| Compound | Method | V/N [Å³/atom] | experiment |
|---|---|---|---|
| B2 TiOs | optB88-vdW | 14.8 | volume = 14.47 Å³/atom (diffraction) |